DFT results

compound, space group, case, functional, result, experiment
CsCrBr2Cl, Cc, -, r2SCAN+U, density 4.06 g/cm³; energy above competing phases 8 meV/atom, -
Ir1 K2 O4 Rb2, "C2/m, monoclinic", -, r2SCAN, energy of formation -1.37 eV per atom, -
Li2 S2 Zn1, "P-4m2, tetragonal", -, r2SCAN+rVV10, net moment 0.00 μB per atom, -
CsSrBr3 (cesium strontium bromide), "Pnma, orthorhombic", compare: mixture, PBE against the same mixture, energy in PBE above the mixture of its competing phases -27 meV per atom, -
Ac1 In1 Te4 Tl2, "I-42m, tetragonal", -, HSE06, calculated band gap 0.94 eV, -
zircon thorium orthogermanate, -, -, PBE, volume 14.7 Å³ per atom, volume = 14.24 Å³/atom (diffraction)
Ta3GaC2, P63/mmc, -, r2SCAN, volume 13.1 Å³ per atom, -
Ni1 O4 Rh1, "P2/m, monoclinic", -, r2SCAN, volume 9.5 Å³ per atom, -
C15 TaCo2, "Fd-3m, cubic", -, r2SCAN, net moment 1.04 μB per atom, -
GaTaO4 (gallium orthotantalate), "Pnc2, orthorhombic", -, r2SCANh, calculated least direct gap 5.10 eV; density 8.26 g/cm³; energy above competing phases 27 meV/atom, -
Au4 Pd1 Y1, "R3m, rhombohedral", -, r2SCAN, density 14.37 g/cm³; cohesive energy 4.21 eV/atom; states at Fermi level 0.48 per eV per atom, -
tetragonal TlSe, I4/mcm, -, PBE, density 7.73 g/cm³; energy above competing phases 17 meV/atom; cohesive energy 2.59 eV/atom, density = 8.2 g/cm³ (tetragonal)
LiNiF4, P21/c, -, r2SCAN+U, density 3.87 g/cm³; energy above competing phases 4 meV/atom, -
vulcanite CuTe, Pmmn, -, r2SCAN+rVV10, bulk modulus 29 GPa, -
Ba2 Ir1 S6 Ta1, "P-3m1, trigonal", -, r2SCAN+rVV10, net moment 0.00 μB per atom, -
Ca1 Gd1 O6 Ru2, "Pmn2_1, orthorhombic", -, r2SCAN, energy of formation -2.23 eV per atom, -